According to PET-OMat-S (machine-learned potential), ordered W0.6Mo0.4 (Fmmm, #69) (-1% biaxial strain in the (001) plane) has an average volume per atom of 15.8 Å^3/atom.
According to PET-OMat-S (machine-learned potential), VRuSi (P-62m) (remark: without LO-TO splitting) has a highest-frequency Γ mode without LO–TO splitting of 472 cm-1.
Experimentally, In0.5Ga1.5O3 (alloy, monoclinic beta-Ga2O3 type (dominant), C2/m) has a band gap of 4.55 eV (film). According to DFT (PBE), ordered In0.5Ga1.5O3 (R3, #146) (-0.8% biaxial strain in the (0001) plane) has a computed Eg (direct) of 2.395 eV.
According to DFT (PBEsol), Ga4NPAs2 (I-4, #82) (+1% biaxial strain in the (001) plane) has a reciprocal of the direction-averaged inverse hole effective mass of 0.109 m_0, a strain energy Es of 1.569 meV/atom and an avg. in-plane stress (+ = tension) of 2.116 GPa.
According to PET-OMat-S (machine-learned potential), TiIrO4 (P21/c) has an average volume per atom of 10.9 Å^3/atom.
Experimentally, BaTeO3 (P21/m) has a = 4.633, b = 5.943, c = 7.104 Å (X-ray diffraction, on the paper's own axes). At the DFT (PBEsol) level, BaTeO3 (P21/m) shows a lattice constant b of 5.940 angstrom, a c-axis length of 7.037 angstrom, a ρ_calc of 5.691 g cm⁻³, a mean distance to the closest neighbouring atom of 2.045 angstrom and an interaxial angle β in the conventional cell of 106.1 °.
At the PET-OMAD-S (machine-learned potential) level, wurtzite AlSb (P63mc) shows a lowest zone-center optical phonon frequency (negative if imaginary) of 47.60 cm-1.
At the rSCAN level, Ba2TiMoO6 (Fm-3m, #225) shows a DOS within ~0.2 eV of EF of 0.361 states/eV per atom.
At the MACE-MPA-0 (machine-learned potential) level, ordered Sr0.5Ca0.5RuO3 (Amm2, #38) (-2% uniaxial strain along [010]) shows a strain energy Es of 3.355 meV/atom and a uniaxial normal stress (compression negative) of -4.314 GPa.
According to PBE0, LuTlTe2 (I4/mcm, #140) has a computed bandgap energy of 2.19 eV.
According to r2SCAN meta-GGA, GaBNAs (P3m1, #156) has an average volume per atom of 12.8 Å^3/atom.
According to DFT (PBE), ZrTaB2 (P4/mmm, #123) has a DOS within ~0.2 eV of EF of 0.323 states/eV per atom and an average vF of 7.570 10⁵ m/s.
According to SevenNet-0 (machine-learned potential), AgCrS2 (R3m, #160) (-1.5% uniaxial strain along [1-100]) has a strain energy Es of 0.824 meV/atom and a uniaxial normal stress (compression negative) of -0.951 GPa.
At the DFT (PBE) level, HfMo3O8 (Immm, #71) shows a ρ_calc of 6.911 g cm⁻³, a mean distance to the closest neighbouring atom of 2.028 angstrom, a unit cell dimension a of 6.351 angstrom, a lattice constant b of 6.702 angstrom, a c-axis length of 6.710 angstrom and a mean distance between the molybdenum site and the 6 closest atoms of 2.041 angstrom.
According to PET-OMat-S (machine-learned potential), Li2TaPO6 (P4/m, #83) has a C44 of 102.8 GPa.
According to rev-vdW-DF2, Pb2Si6C7Ge (P3m1, #156) (-1.2% biaxial strain in the (0001) plane) has a unit cell dimension a of 3.180 angstrom, a c-axis length of 24.76 angstrom, a ρ_calc of 5.664 g cm⁻³, a mean distance to the closest neighbouring atom of 1.984 angstrom, a d_min(C–first shell) of 1.843 angstrom and a maximum first-shell bond length around carbon of 2.324 angstrom.
In experiments on HfN (Fm-3m), the formation enthalpy is -88.24 kcal/mol, or -1.913 eV/atom (cubic). According to DFT (PBE), delta-HfN has an E_f of -1.71 eV atom⁻¹.
According to DFT-LDA, ordered Hf0.5Zr0.5Si2 (F222, #22) has a DOS within ~0.2 eV of EF of 0.328 states/eV per atom.
According to PET-OMat-S (machine-learned potential), ordered W0.5Mo0.5N (P3m1, #156) has an average volume per atom of 11.9 Å^3/atom.
At the DFT (PBEsol) level, CdTiO3 (R3c) (on the lattice of ZnTiO3) shows a lowest zone-center optical phonon frequency (negative if imaginary) of 96.86 cm-1.
At the PET-OMat-S (machine-learned potential) level, ordered Ga0.6In0.4P0.2As0.8 (R3m, #160) (remark: without LO-TO splitting) shows a highest-frequency Γ mode without LO–TO splitting of 313 cm-1.
At the rev-vdW-DF2 level, ordered Hf0.25Zr0.75O2 (P-4m2, #115) (-0.8% biaxial strain in the (001) plane) shows an average volume per atom of 11.1 Å^3/atom.
Measurements on unstrained PbTiO3 (P4mm) find a volume of 12.62 Å³/atom (298 K, diffraction). According to DFT (PBE), tetragonal perovskite PbTiO3 (-1.6% uniaxial strain along [001]) has an average volume per atom of 13.9 Å^3/atom.
Measurements on Te (P3121) find a = 4.447, c = 5.915 Å (diffraction) and a density of 6.24 g/cm³ (hexagonal-rhombohedral, metallic). According to PBE+D3(BJ), trigonal Te has a unit cell dimension a of 4.315 angstrom, a c-axis length of 5.973 angstrom, a ρ_calc of 6.601 g cm⁻³, a mean distance to the closest neighbouring atom of 2.914 angstrom and a minimum distance from Te to any other atom of 2.914 angstrom.